{"compound": "vanadia", "space_group": "No. 12", "method": "r2SCAN+D3(BJ)-ATM", "E_f [eV/atom]": -2.3, "experimental value": "V2O5 (Pmmn): formation enthalpy -1559 kJ/mol (298 K)"}
{"compound": "PbCdS2", "space_group": "No. 156", "system": "at a pressure of 1 GPa", "method": "HSE06 hybrid DFT", "theoretical minimum direct band gap [eV]": 2.590}
{"compound": "HfZrMoN3", "space_group": "No. 164", "method": "DFT (PBEsol)", "density of states N(E) averaged over approximately E_F ± 0.4 eV [states/eV per atom]": 0.467}
{"compound": "niobium monophosphide", "space_group": "No. 194", "system": "NiAs-type before relaxation", "method": "DFT (PBEsol)", "ρ_calc [g cm⁻³]": 6.634, "mean distance to the closest neighbouring atom [Å]": 2.523, "lattice constant a [Å]": 3.271, "cell parameter along the c axis [Å]": 6.691, "shortest Nb–X distance (X any atom) [Å]": 2.523, "experimental value": "NbP (I41md): density 6.504 g/cm³ (X-ray)"}
{"compound": "Zr2V12Fe5", "space_group": "R-3m", "method": "DFT (PBE)", "atomic volume [Å³/atom]": 14}
{"compound": "carborundum", "space_group": "No. 194", "method": "MACE-MPA-0 (machine-learned potential)", "total-energy difference E − E_Imm2 [meV atom⁻¹]": 251.0}
{"compound": "MnFePtNi5", "space_group": "No. 47", "method": "DFT (PBE)", "net spin moment [μ_B/atom]": 1.2}
{"compound": "W", "space_group": "Im-3m", "method": "DFT (PBE)", "atomic volume [Å³/atom]": 16, "experimental value": "volume 15.85 Å³/atom (diffraction)"}
{"compound": "Cr3WMo2N6", "space_group": "Cm", "system": "-1% uniaxial strain along [010]", "method": "DFT (PBEsol)", "lattice constant a [Å]": 11.82, "lattice constant b [Å]": 2.735, "cell parameter along the c axis [Å]": 7.253, "ρ_calc [g cm⁻³]": 9.575, "mean distance to the closest neighbouring atom [Å]": 2.039, "min. Mo–1NN distance [Å]": 2.041}
{"compound": "MgZnSe2", "space_group": "No. 123", "method": "MS2", "atomic volume [Å³/atom]": 19}
{"compound": "Pb2HfTiO6", "space_group": "No. 25", "method": "DFT (PBEsol)", "atomic volume [Å³/atom]": 13}
{"compound": "VSi5C6", "space_group": "No. 115", "system": "uniaxial strain ∥ [001]: +1.5%", "method": "r2SCAN meta-GGA", "density of states N(E) averaged over approximately E_F ± 0.4 eV [states/eV per atom]": 0.203}